## zinc-blende GaAs (F-43m), at 3 GPa
PBEsol results
lattice constant a: 5.617 Å
mass per unit volume: 5.421 g/cm3
average nearest-neighbor distance: 2.432 Å
shortest Ga nearest-neighbour distance: 2.432 Å
maximum first-shell bond length around gallium: 2.432 Å
volume strain ε_V: -3.772 %
experiment: GaAs (F-43m) at ambient pressure: density 5.32 g/cm³ (semi-insulating); GaAs (cubic zinc blende, F-43m) at ambient pressure: a = 5.653 Å (XRD peak at bulk reference position)

## WRuGe2 (Fm-3m)
PBEsol results
lattice constant a: 6.112 Å
mass per unit volume: 12.52 g/cm3
average nearest-neighbor distance: 2.646 Å

## RuO2 (#136), +0.75% uniaxial strain along [110]
PBEsol results
lattice constant a: 4.484 Å
lattice parameter c: 3.083 Å
mass per unit volume: 7.130 g/cm3
average nearest-neighbor distance: 1.938 Å
shortest Ru nearest-neighbour distance: 1.933 Å
maximum first-shell bond length around ruthenium: 1.977 Å
experiment: unstrained RuO2 (P42/mnm): a = 4.49, c = 3.106 Å; unstrained RuO2 (rutile, P42/mnm): density 6.97 g/cm³

## D022 VAl3, +1% biaxial strain in the (001) plane
r2SCAN results
lattice constant a: 3.782 Å
lattice parameter c: 8.210 Å
mass per unit volume: 3.731 g/cm3
average nearest-neighbor distance: 2.674 Å
shortest V nearest-neighbour distance: 2.674 Å
maximum first-shell bond length around vanadium: 2.791 Å
experiment: unstrained VAl3 (D0_22, I4/mmm): a = 3.78, c = 8.33 Å

## Cs2TeI6 (#225), at 1.5 GPa
r2SCAN results
lattice constant a: 11.50 Å
mass per unit volume: 5.038 g/cm3
average nearest-neighbor distance: 3.181 Å
shortest Te nearest-neighbour distance: 2.927 Å
maximum first-shell bond length around tellurium: 2.927 Å
volume strain ε_V: -9.563 %
experiment: Cs2TeI6 (cubic, Fm-3m) at ambient pressure: a = 11.72 Å, density 4.7 g/cm³

## Ca2N (#166), -0.75% biaxial strain in the (0001) plane
PBEsol results
lattice constant a: 3.531 Å
lattice parameter c: 19.06 Å
mass per unit volume: 2.279 g/cm3
average nearest-neighbor distance: 2.391 Å
shortest Ca nearest-neighbour distance: 2.391 Å
maximum first-shell bond length around calcium: 2.391 Å
experiment: unstrained Ca2N (R-3m): a = 3.62 Å

## MgZnO2 (#156)
PBEsol results
lattice constant a: 3.267 Å
lattice parameter c: 5.130 Å
mass per unit volume: 4.261 g/cm3
average nearest-neighbor distance: 1.973 Å
shortest O nearest-neighbour distance: 1.965 Å
maximum first-shell bond length around oxygen: 1.989 Å

## B19 WIr (Pmma)
PBEsol results
lattice constant a: 4.441 Å
length of lattice vector b: 2.756 Å
lattice parameter c: 4.807 Å
mass per unit volume: 21.22 g/cm3
average nearest-neighbor distance: 2.712 Å
experiment: a = 4.452, b = 2.76, c = 4.811 Å (diffraction, on the paper's own axes)

## MgO, at 6 GPa
PBEsol results
lattice constant a: 4.167 Å
mass per unit volume: 3.700 g/cm3
average nearest-neighbor distance: 2.083 Å
shortest Mg nearest-neighbour distance: 2.083 Å
maximum first-shell bond length around magnesium: 2.083 Å
volume strain ε_V: -3.480 %
experiment: MgO (periclase, Fm-3m) at ambient pressure: density 3.58 g/cm³ (298 K); MgO (rocksalt, Fm-3m) at ambient pressure: a = 4.216 Å (bulk crystal)

## ZrWN (P3m1)
PBEsol results
lattice constant a: 3.132 Å
lattice parameter c: 4.841 Å
mass per unit volume: 11.67 g/cm3
average nearest-neighbor distance: 2.153 Å

## antifluorite Li2Se
PBEsol results
lattice constant a: 5.947 Å
mass per unit volume: 2.932 g/cm3
average nearest-neighbor distance: 2.575 Å
experiment: a = 6.017 Å (295 K), density 2.91 g/cm³

## 3C-SiC, at 15 GPa
PBEsol results
lattice constant a: 4.270 Å
mass per unit volume: 3.421 g/cm3
average nearest-neighbor distance: 1.849 Å
shortest Si nearest-neighbour distance: 1.849 Å
maximum first-shell bond length around silicon: 1.849 Å
volume strain ε_V: -5.864 %
experiment: SiC (cubic, F-43m) at ambient pressure: density 3.2 g/cm³ (298 K); SiC (β (sphalerite), F-43m) at ambient pressure: a = 4.348 Å (298 K)

## hcp Li (P63/mmc), +1.5% uniaxial strain along [0001]
PBEsol results
remark: doubtful: the k-mesh, or the interpolation on it, may be too coarse
lattice constant a: 3.030 Å
lattice parameter c: 5.153 Å
average nearest-neighbor distance: 3.030 Å
shortest Li nearest-neighbour distance: 3.030 Å
maximum first-shell bond length around lithium: 3.115 Å
⟨ε_⊥⟩: -0.083 %
experiment: unstrained Li (hcp, P63/mmc): a = 3.11 Å (low-temperature allotrope)

## anatase TiO2 (#141), at 7.5 GPa
PBEsol results
lattice constant a: 3.755 Å
lattice parameter c: 9.278 Å
mass per unit volume: 4.056 g/cm3
average nearest-neighbor distance: 1.911 Å
shortest O nearest-neighbour distance: 1.911 Å
maximum first-shell bond length around oxygen: 1.962 Å
experiment: TiO2 (anatase, I41/amd) at ambient pressure: a = 3.784, c = 9.515 Å, density 3.899 g/cm³ (calculated from X-ray cell)

## NaCl
PBEsol results
lattice constant a: 5.589 Å
mass per unit volume: 2.224 g/cm3
average nearest-neighbor distance: 2.794 Å
shortest Na nearest-neighbour distance: 2.794 Å
maximum first-shell bond length around sodium: 2.794 Å
experiment: a = 5.64 Å (cubic), density 2.17 g/cm³ (halite, 298 K)

## NiAs-type SnCu
PBEsol results
lattice constant a: 4.118 Å
lattice parameter c: 4.981 Å
mass per unit volume: 8.276 g/cm3
average nearest-neighbor distance: 2.587 Å
shortest Sn nearest-neighbour distance: 2.684 Å
maximum first-shell bond length around tin: 2.684 Å
experiment: a = 4.2, c = 5.1 Å (NiAs type (B8))

## Li2AuSn (#216)
PBEsol results
lattice constant a: 6.437 Å
mass per unit volume: 8.209 g/cm3
average nearest-neighbor distance: 2.787 Å
shortest Sn nearest-neighbour distance: 2.787 Å
maximum first-shell bond length around tin: 2.787 Å
experiment: a = 6.438 Å (diffraction)

## delta′-NbN
PBEsol results
lattice constant a: 2.958 Å
lattice parameter c: 5.510 Å
mass per unit volume: 8.505 g/cm3
average nearest-neighbor distance: 2.194 Å
shortest N nearest-neighbour distance: 2.194 Å
maximum first-shell bond length around nitrogen: 2.194 Å
experiment: a = 2.968, c = 5.535 Å (δ (NbN II), hexagonal, X-ray powder diffraction); NbN (phase not stated): density 8.4 g/cm³ (298 K)

## cubic RbMgF3
PBEsol results
lattice constant a: 4.055 Å
mass per unit volume: 4.154 g/cm3
average nearest-neighbor distance: 2.195 Å
mean interatomic distance between rubidium and its 12 nearest neighbouring atoms: 2.867 Å

## β-cristobalite SiO2 (#122), -1% uniaxial strain along [001]
PBEsol results
lattice constant a: 5.018 Å
lattice parameter c: 7.279 Å
mass per unit volume: 2.177 g/cm3
average nearest-neighbor distance: 1.620 Å
shortest O nearest-neighbour distance: 1.620 Å
maximum first-shell bond length around oxygen: 1.620 Å
experiment: unstrained SiO2 (tridymite, orthorhombic): density 2.27 g/cm³; unstrained SiO2 (β-cristobalite, I-42d): a = 5.07, c = 7.17 Å

## rhombohedral BaTiO3 (#160), +1.5% biaxial strain in the (0001) plane
r2SCAN results
lattice constant a: 5.763 Å
lattice parameter c: 6.955 Å
mass per unit volume: 5.807 g/cm3
average nearest-neighbor distance: 2.062 Å
shortest O nearest-neighbour distance: 1.882 Å
maximum first-shell bond length around oxygen: 1.882 Å
experiment: unstrained BaTiO3 (P4mm): density 6.02 g/cm³ (300 K); unstrained BaTiO3 (R3m): a = 5.657, c = 6.957 Å (diffraction)

## TiCd (#129)
PBEsol results
lattice constant a: 2.857 Å
lattice parameter c: 8.912 Å
mass per unit volume: 7.318 g/cm3
average nearest-neighbor distance: 2.833 Å
experiment: a = 2.904, c = 8.954 Å (X-ray powder photographs)

## w-BN (P63mc), at 16 GPa
PBEsol results
lattice constant a: 2.510 Å
lattice parameter c: 4.153 Å
mass per unit volume: 3.639 g/cm3
average nearest-neighbor distance: 1.540 Å
shortest N nearest-neighbour distance: 1.540 Å
maximum first-shell bond length around nitrogen: 1.554 Å
experiment: BN (w-BN, wurtzite-like, P63mc) at ambient pressure: density 3.49 g/cm³; BN (wurtzite (B4), P63mc) at ambient pressure: a = 2.55, c = 4.215 Å (X-ray powder diffraction)

## B1 BaS
r2SCAN results
lattice constant a: 6.422 Å
mass per unit volume: 4.249 g/cm3
average nearest-neighbor distance: 3.211 Å
experiment: a = 6.37 Å (rocksalt, 298 K), density 4.25 g/cm³